Simulation summary

compound & symmetry & case & functional & result & measured \\
\hline
hexagonal NbC (niobium monocarbide) & P6$_3$/mmc & - & DFT (PBEsol) & a-axis length 3.090 Å; unit-cell edge length c 5.290 Å; D$_{calc}$ 7.966 g/cm3; mean nearest-neighbor separation 2.221 Å; min. internuclear distance 2.221 Å & NbC (face-centred cubic, Fm-3m): density 7.82 g/cm³ \\
LiFeAs & P4/nmm & - & DFT (PBE) & a-axis length 3.780 Å; unit-cell edge length c 6.121 Å & a = 3.776, c = 6.357 Å (single crystal, 300 K, single-crystal X-ray diffraction) \\
trigonal ZnAl$_2$ & P$\bar{3}$m1 & Cd$_{Al}$ (next to 12 Al), 1-in-16 replacement & DFT (PBEsol) & a-axis length 2.847 Å; unit-cell edge length c 13.55 Å; average of the 12 shortest interatomic distances from the doping site 2.882 Å; change in cell volume per atom 1.724 % & - \\
orthorhombic LaCd$_4$ & Fmmm & - & DFT (PBEsol) & a-axis length 6.267 Å; length of lattice vector b 6.277 Å; unit-cell edge length c 12.53 Å; D$_{calc}$ 7.929 g/cm3; mean nearest-neighbor separation 2.906 Å; avg. distance from Cd to its 5 NNs 2.857 Å & - \\
hexagonal Zr$_3$Ti$_2$Si$_3$ & P6$_3$/mcm & Nb$_{Zr}$, 1-in-12 replacement & DFT (PBE) & a-axis length 7.791 Å; unit-cell edge length c 5.316 Å; average of the 15 shortest interatomic distances from the doping site 3.103 Å; change in cell volume per atom -0.917 % & - \\
hexagonal TaW$_3$S$_8$ & P$\bar{6}$m2 & - & PBE+D3(BJ) & a-axis length 3.191 Å; unit-cell edge length c 24.13 Å & - \\
cubic RuGe & Pm$\bar{3}$m & - & DFT (PBE) & a-axis length 3.037 Å; D$_{calc}$ 10.30 g/cm3; mean nearest-neighbor separation 2.630 Å; avg. distance from Ge to its 8 NNs 2.630 Å & - \\
tetragonal HfZr$_2$TiO$_8$ & I$\bar{4}$ & Y$_{Zr}$ (4-fold site), 1-in-8 replacement & DFT (PBEsol) & a-axis length 5.036 Å; unit-cell edge length c 10.37 Å; average of the 4 shortest interatomic distances from the doping site 2.217 Å; change in cell volume per atom 1.072 % & - \\
trigonal SnSi$_5$C$_6$ & P3m1 & - & DFT (PBE) & a-axis length 3.177 Å; unit-cell edge length c 15.66 Å & - \\
tetragonal ZrGeO$_4$ (zirconium germanate) & P4/nbm & - & r2SCAN meta-GGA & a-axis length 5.135 Å; unit-cell edge length c 4.697 Å & - \\
Ge3Si3N8 & Pm & - & DFT (PBEsol) & a-axis length 7.822 Å; length of lattice vector b 2.996 Å; unit-cell edge length c 7.847 Å & - \\
GeSb2Te4 & R3m & As substituting for Te (next to 3 Sb), 1 in 16 & rev-vdW-DF2 & a-axis length 4.236 Å; unit-cell edge length c 41.22 Å; average of the 3 shortest interatomic distances from the doping site 2.785 Å; change in cell volume per atom -2.102 % & - \\
cubic STO & - & - & DFT-LDA & a-axis length 3.858 Å; D$_{calc}$ 5.308 g/cm3; mean nearest-neighbor separation 2.089 Å; avg. distance from Sr to its 12 NNs 2.728 Å & a = 3.89 Å (cubic perovskite), density 5.117 g/cm³ (single crystal) \\
TiSe$_2$ (titanium diselenide) & - & Hf$_{Ti}$ in a sheet, 1-in-12 replacement & DFT (PBE) & a-axis length 3.560 Å; thickness excluding van der Waals radii 3.157 Å; average of the 6 shortest interatomic distances from the doping site 2.655 Å; relative variation of the area per atom 1.150 % & - \\
Ga2AlP3 & C222 & Si substituting for Ga (site 1 of 3), 1 in 8 & DFT (PBE) & a-axis length 5.538 Å; length of lattice vector b 16.17 Å; unit-cell edge length c 5.538 Å; average of the 4 shortest interatomic distances from the doping site 2.298 Å; change in cell volume per atom -0.883 % & - \\
HfSTe & - & atomically thin sheet & DFT (PBEsol) & a-axis length 3.728 Å; mean nearest-neighbor separation 2.635 Å; thickness excluding van der Waals radii 3.206 Å; avg. distance from Te to its 3 NNs 2.875 Å & - \\